Simulation summary

| Compound | Space group | Case | measured | Theory | Remark | Atomic volume [A^3/atom] |
|---|---|---|---|---|---|---|
| In4AlAs4Sb | No. 160 | - | - | HISS | - | 28 |
| rock-salt InP | Fm-3m | - | InP (F-43m): volume 25.27 Å³/atom (diffraction) | GFN1-xTB (tight binding) | - | 20 |
| ZnAl4As4Se | R3m | - | - | PET-OMat-S (machine-learned potential) | - | 24 |
| TiN2O6F2 | No. 147 | - | - | HSE06+D3 | - | 11 |
| CaIn2O4 | P21/m | - | - | PBEsol+D3(BJ) | - | 14 |
| Mg2GaGe | No. 38 | - | - | PET-MAD-S 1.6 (machine-learned potential) | - | 20 |
| Ni2Al | No. 36 | at 10 gigapascals | - | GGA-PBEsol | - | 11 |
| Sn3Ge2C | No. 119 | - | - | SevenNet-0 (machine-learned potential) | doubtful: it relaxed to a cell whose proportions differ from the given one's by over 8% | 24 |
| Al2BAs3 | No. 156 | (0001) biaxial strain, ε = +1% | - | MACE-MPA-0 (machine-learned potential) | - | 21 |
| LaPd2Al3 | No. 191 | - | volume 18.51 Å³/atom (diffraction) | MACE-MPA-0 (machine-learned potential) | - | 19 |
| Ba2ZnNAs | No. 11 | - | - | r²SCAN | - | 26 |
| In2Al2PAs3 | No. 115 | - | - | r²SCAN | - | 25 |